Compound; Space group; Method; Remark; Formation enthalpy [eV atom⁻¹]; experimental value
CoPt8; I4/mmm; PBEsol; doubtful: two programs disagree under PBEsol; 0.0; -
LuCuGa; P63/mmc; PBEsol+D3(BJ); doubtful: it includes the strain energy of another functional's geometry; -0.5; -
Ti3NbMoGa3; P4mm; r²SCAN; -; -0.3; -
RbNaAuAs; Ama2; PET-OMAD-S (machine-learned potential); -; -0.4; -
CsRbHg2Bi2; P4mm; PBEsol; -; -0.3; -
MoRhPt2Al4; P4mm; r2SCAN+SOC; -; -0.8; -
Sc4N3; Pm-3m; SCAN+rVV10; -; -1.9; -
SnHfO3; R3m; rev-vdW-DF2; doubtful: it includes the strain energy of another functional's geometry; -2.8; -
Al6NP4As; P3m1; OFR2; -; -0.6; -
HfMo2NbN4; Pmm2; PBEsol; -; -1.0; -
ordered Sr2SnSi1.5Ge0.5; Cm; r²SCAN; -; -0.5; -
ScInWO6; P-31c; PBEsol; -; -2.4; -
Ni2Ge3O8; C2/m; PBEsol; -; -1.3; -
LaAg5; P6/mmm; LDA; -; -0.2; -
Ga5N4Sb; I-4m2; optB88-vdW; -; -0.4; -
Mo4CuPt3; Amm2; r²SCAN; -; -0.2; -
KAgZn3S2O2; Cm; PBEsol; -; -0.9; -
AgCuTlInTe4; I-4; HSE06; -; -0.3; -
Ga7P3Bi2Sb2; R3m; PET-OMAD-S (machine-learned potential); -; -0.1; -
Ga4SnSb2Te; I-42m; r2SCAN+rVV10; doubtful: it includes the strain energy of another functional's geometry; -0.2; -
TaWN2; Cmc21; r²SCAN; -; -0.8; -
Bi2Te2Se; Cm; PET-OMat-S+D3(BJ) (machine-learned potential); -; -0.3; Bi2Te2Se (R-3m): formation enthalpy -102 kJ/mol (at 298 K, by electromotive force measurements)
Ga3AlBi3As; Pm; r²SCAN; -; -0.1; -
SrCdO2; P3121; r2SCAN+D4; -; -2.0; -